molybdenum(IV) telluride (MoTe2), freestanding sheet
functional: GGA-PBEsol
remark: without LO-TO splitting
top zone-centre optical mode: 295 cm^-1

trigonal HgCdSSe in P3m1, uniaxial strain ∥ [11-20]: -1.5%
functional: PET-OMat-S (machine-learned potential)
remark: without LO-TO splitting
top zone-centre optical mode: 233 cm^-1

trigonal AlGaBAs3 in P3m1
functional: PET-MAD-S 1.6 (machine-learned potential)
remark: without LO-TO splitting
top zone-centre optical mode: 621 cm^-1

AlB5P6 in Cm
functional: PET-OMAD-S (machine-learned potential)
remark: without LO-TO splitting
top zone-centre optical mode: 785 cm^-1

tetragonal Ni2SrAs2 in I4/mmm
functional: r²SCAN
remark: without LO-TO splitting
top zone-centre optical mode: 237 cm^-1

rocksalt tin monophosphide, uniaxial strain ∥ [001]: -1.5%
functional: vdW-DF2
remark: without LO-TO splitting
top zone-centre optical mode: 73 cm^-1

tetragonal TiSiS4 in P-4m2
functional: SevenNet-l3i5+D3(BJ) (machine-learned potential)
remark: without LO-TO splitting
top zone-centre optical mode: 565 cm^-1

orthorhombic ordered Si0.5Ge0.5 in Pmma, (100) biaxial strain, ε = -2.4%
functional: PW91
remark: without LO-TO splitting
top zone-centre optical mode: 477 cm^-1
measured: Si0.5Ge0.5 (diamond-type random alloy, Fd-3m): highest zone-centre phonon 490 cm⁻¹ (film, 300 K, Raman scattering)

B2 cobalt monoaluminide, keeping the CoFe lattice
functional: GGA-PBEsol
remark: without LO-TO splitting
top zone-centre optical mode: 358 cm^-1

GaAlBi2 in P-4m2
functional: r²SCAN
remark: without LO-TO splitting
top zone-centre optical mode: 292 cm^-1

cubic barium zirconium oxide
functional: GGA-PBEsol
remark: without LO-TO splitting
top zone-centre optical mode: 489 cm^-1
measured: highest zone-centre phonon 516 cm⁻¹ (cubic perovskite, single crystal, infrared reflectivity with Kramers-Kronig analysis)

rhombohedral magnesium tin nitride (MgSnN2) in R3m
functional: LDA
remark: without LO-TO splitting
top zone-centre optical mode: 681 cm^-1